Calculated properties

When Ti2PtNiSi2 in P2_1/m (strained +1.12% in shear between [100] and [010]) is calculated with AM05 (remark: doubtful: the average over energy may be far from the value at the Fermi level itself, and can even change the other way), the near-Fermi-level density of states (DOS, window half-width ≈ 0.4 eV) is 0.509 states/eV per atom. When rock-salt tantalum(IV) carbide is calculated with DFT-PBE, the near-Fermi-level density of states (DOS, window half-width ≈ 0.2 eV) is 0.321 states/eV per atom and the average vF is 9.470 10⁵ m/s. We ran DFT (LDA) on CrGa4 in C2/m and found that its net magnetic moment μ is 0.00 Bohr magnetons per atom. When Ru (elemental ruthenium) in Fm-3m is calculated with MS2, the volume is 13.3 Å^3/atom. Experimentally, Ru (P63/mmc) has a volume of 13.55 Å³/atom (diffraction).